At the r²SCAN+rVV10 level, Sr2ZnS3 (Pnma) shows a compression modulus of 55 GPa.

At the DFT (r2SCAN) level, Cu₁₆Fe₇InSn₈Se₃₂ (No. 121) (remark: the magnetic order is undecided) shows a magnetic moment per atom of 0.06 μB/atom.

At the DFT (r2SCAN) level, SrMg2Cd9 (I41/amd) shows an average volume per atom of 23.0 Å3/atom.

At the r²SCAN+rVV10 level, BiSbTe3 (P2/m) shows a formation energy of -0.20 eV/atom.

According to hybrid DFT (HSE06), Sr3Sn2O7 (Cmcm) has a minimum vertical separation between the two lowest conduction bands near the CBM (HSE06, up to 5 eV) of 1.77 eV.

According to DFT (r2SCAN), LaPd2O4 (I41/a) (remark: the magnetic order is undecided) has a magnetic moment per atom of 0.06 μB/atom.

At the DFT (r2SCAN) level, Pu2C3-type thorium sesquicarbide shows a shear modulus of 87 GPa and an E of 219 GPa.

According to DFT (r2SCAN), LiNiAsO₄ (No. 62) has a density ρ of 4.63 g/cm^3, a signed distance to the hull of all other phases (positive above) of 8 meV atom⁻¹ and an energy of cohesion of 4.53 eV/atom.

According to r²SCAN+rVV10, CuGa₂AsTe₂ (No. 119) has an average volume per atom of 25.4 Å3/atom.

At the DFT (r2SCAN) level, Ti₅Nb₅Ge₆ (No. 38) shows an average volume per atom of 16.8 Å3/atom.

At the DFT (r2SCAN) level, SrRuO₄ (No. 88) shows a magnetic moment per atom of 0.00 μB/atom.

At the G0W0 from r²SCAN level, ScAl₃N₄ (No. 38) (start: r²SCAN, carriers: electrons) shows a smallest principal electron effective mass (G₀W₀) of 0.52 mₑ, a G0W0 electron effective mass along the heaviest direction of 0.93 mₑ, an assured electron density-of-states effective mass (G0W0) of 0.65 mₑ, an electron Fermi-surface complexity factor from one-shot GW of 1.1 and an assured G₀W₀ conduction-band complexity factor of 1.1.

According to r²SCAN+rVV10, Cu₃Hg₂Ga₃Te₈ (No. 81) has a formation energy of -0.27 eV/atom.

According to DFT (r2SCAN), the (001) surface of Ba₁₅Cu₃₂SnO₃₂ (No. 119) has a surface energy γ of 0.79 J m-2.

At the DFT (r2SCAN) level, the (010) surface of Ag₁₆Cd₈ZrSi₇S₃₂ (No. 8) (remark: perhaps lowered by a distortion) shows a surface energy γ of 0.52 J m-2.

At the DFT (r2SCAN) level, Ba4Bi2O (I4/mmm) shows a computed minimum direct energy gap of 0.91 eV.

At the r²SCAN+rVV10 level, the (010) surface of CuGeAsS (No. 31) shows a surface energy γ of 0.57 J m-2.

At the G0W0 from r²SCAN level, Er(OH)Se (No. 11) (remark: 4f levels left out) shows a computed smallest vertical QP gap minus fundamental QP gap (G₀W₀ without e–h interaction) of 0.71 eV.

At the DFT (r2SCAN) level, Ca₂Pd₇ZnP₃ (No. 119) shows an average volume per atom of 16.7 Å3/atom.

According to a fit to the RPA's screening (on r²SCAN's bands), As₂Te₂S (No. 12) has a range-separation parameter μ of 1.20 Å⁻¹.

At the DFT (r2SCAN) level, TiO2(B) (C2/m) shows an average volume per atom of 11.9 Å3/atom. Experiment gives TiO2 (P42/mnm) a volume of 10.40 Å³/atom (diffraction).

At the r²SCAN+rVV10 level, the (010) surface of Cs₂SnP₂ (No. 72) shows an IP of 2.62 eV.

At the DFT (r2SCAN) level, In₇Te₁₀ (No. 155) shows a compression modulus of 15 GPa.

At the DFT (r2SCAN) level, MnFeSi₂ (No. 4) shows a largest atom-resolved magnetic moment of 1.99 μ_B, a saturation magnetisation μ_0M_s of 0.81 T and a spin polarization ratio at the Fermi energy (absolute value) of 68 %.

At the r²SCAN+rVV10 level, the (201) surface of BaCuSb₂ (No. 129) shows a surface energy γ of 0.64 J m-2.

At the r²SCAN+rVV10 level, CsBiCl₄ (No. 36) shows a shear modulus of 6 GPa and an E of 16 GPa.

According to r²SCAN+rVV10, ScAsTe (No. 62) has a shear modulus of 50 GPa and an E of 124 GPa.

At the DFT (PBEsol) level, Mo5Ge3 (I4/mcm) shows a shear modulus of 108 GPa and an E of 281 GPa.

At the the study of a defect (r²SCAN+rVV10, against HSE06's band edges) level, Brᵢ in Ag₂HgGeTeSe₃ (No. 8) shows an E_form (mid-gap Fermi level, growth conditions favoring the defect) of 1.77 eV and an energy to form the interstitial from its elemental reservoir at a mid-gap Fermi level of 0.69 eV.

At the DFT (LDA) level, SrGdBi (No. 139) shows a density ρ of 7.83 g/cm^3, a signed distance to the hull of all other phases (positive above) of 13 meV atom⁻¹ and an electronic density of states at the Fermi level N(EF) of 0.99 per eV per atom.

At the DFT (r2SCAN) level, Mg3Ga (Pm-3m) shows a density ρ of 2.95 g/cm^3, a signed distance to the hull of all other phases (positive above) of 45 meV atom⁻¹, an energy of cohesion of 2.07 eV/atom and an electronic density of states at the Fermi level N(EF) of 0.37 per eV per atom.

According to DFT (r2SCAN), the (130) surface of Hf₃GeN (No. 63) has a work function Φ of 3.90 eV.